- calcium disulfide (CaS$_{2}$) (C2/c): LDA (remark: without LO-TO splitting) top optical phonon 412 cm-1
- cobalt monosilicide (CoSi) (Immm), under +1.12% shear between [010] and [001]: PBEsol (remark: without LO-TO splitting) top optical phonon 521 cm-1; vs experiment: unstrained CoSi (B20 cubic, P213): highest zone-centre phonon 423.4 cm⁻¹ (single crystal, 40 K, inelastic neutron scattering)
- cesium sodium indium hydride Cs$_{2}$NaInH$_{6}$ (Fm$\bar{3}$m), pressurized to 4.5 GPa: PBEsol (remark: without LO-TO splitting) top optical phonon 1457 cm-1
- LuScIn2N4 (P2/m): r2SCAN mean electron mass 0.25 m_e